{"formula": "MgSc2O", "sg": "R-3m, #166", "xc": "DFT-r2SCAN", "atomic volume [Å^3/atom]": 17.2}
{"formula": "NdTeF", "sg": "P4/nmm, #129", "xc": "r2SCAN+rVV10", "atomic volume [Å^3/atom]": 22.1}
{"formula": "Cu2GeTeS2", "sg": "Imm2, #44", "xc": "DFT-HSE06", "atomic volume [Å^3/atom]": 21.2}
{"formula": "RuMn3", "sg": "Fm-3m, #225", "xc": "DFT-r2SCAN", "atomic volume [Å^3/atom]": 14.0}
{"formula": "Al9Co3Nd2", "sg": "Cmcm, #63", "xc": "DFT-PBEsol", "atomic volume [Å^3/atom]": 15.9}
{"formula": "PdSb2", "sg": "Pa-3", "experiment": "volume 22.45 Å³/atom (diffraction)", "xc": "r2SCAN+rVV10", "atomic volume [Å^3/atom]": 22.8}
{"formula": "Fe3Se8", "sg": "R-3, #148", "xc": "DFT-r2SCAN", "atomic volume [Å^3/atom]": 20.9}
{"formula": "RbNb2PS10", "sg": "Pc", "experiment": "volume 23.65 Å³/atom (293 K, diffraction)", "xc": "HSEsol", "atomic volume [Å^3/atom]": 24.3}
{"formula": "K2PtCl6-type rubidium hexachlorohafnate", "xc": "r2SCAN+rVV10", "atomic volume [Å^3/atom]": 28.0}
{"formula": "Pb5V3O12", "sg": "P63/m", "xc": "DFT-r2SCAN", "atomic volume [Å^3/atom]": 16.3}
{"formula": "TlAs3O8", "sg": "P-3, #147", "xc": "DFT-HSE06", "atomic volume [Å^3/atom]": 15.2}
{"formula": "Ca3CdO4", "sg": "Pmmn", "xc": "DFT-r2SCAN", "atomic volume [Å^3/atom]": 16.1}
{"formula": "Ti2TaSn", "sg": "Cmcm", "xc": "DFT-r2SCAN", "atomic volume [Å^3/atom]": 17.9}
{"formula": "Sr4SbI5", "sg": "C2/m, #12", "xc": "r2SCAN+rVV10", "atomic volume [Å^3/atom]": 43.4}
{"formula": "InSc3Se6", "sg": "R3, #146", "xc": "DFT-r2SCAN", "atomic volume [Å^3/atom]": 24.7}
{"formula": "Ir5Co3", "sg": "C2/c, #15", "xc": "DFT-r2SCAN", "atomic volume [Å^3/atom]": 13.1}
{"formula": "ZnKP", "sg": "P63/mmc, #194", "experiment": "volume 24.48 Å³/atom (diffraction)", "xc": "DFT-r2SCAN", "atomic volume [Å^3/atom]": 24.1}
{"formula": "Ga2Ba3O6", "sg": "I4/mmm, #139", "xc": "DFT-r2SCAN", "atomic volume [Å^3/atom]": 15.4}
{"formula": "Bi16Se3", "sg": "R-3m, #166", "xc": "r2SCAN+rVV10", "atomic volume [Å^3/atom]": 33.7}
{"formula": "Zn2Ba2Sb2O", "sg": "P63/mmc, #194", "xc": "DFT-r2SCAN", "atomic volume [Å^3/atom]": 26.5}
{"formula": "Ca3SrSiN4", "sg": "I41/a, #88", "xc": "DFT-HSE06", "atomic volume [Å^3/atom]": 15.8}
{"formula": "IrScSi2", "sg": "Pnma, #62", "xc": "DFT-r2SCAN", "atomic volume [Å^3/atom]": 16.7}
{"formula": "Ca3GaN3", "sg": "P63/m", "xc": "DFT-HSE06", "atomic volume [Å^3/atom]": 16.0}
{"formula": "Sn2SrO3", "sg": "Pnma, #62", "xc": "HSE06+D3", "atomic volume [Å^3/atom]": 18.7}